| compound | symmetry | theory | computed band gap [eV] | measured |
|---|---|---|---|---|
| monoclinic ordered InP0.6As0.4 | Cm | PBE0@PBE | 1.4 | InP0.6As0.4 (alloy, F-43m): band gap = 0.93 eV (film, 4 K, photoluminescence) |
| rhombohedral ordered Si0.5Ge2.5N4 | R-3m | DFT-PBE | 1.8 | - |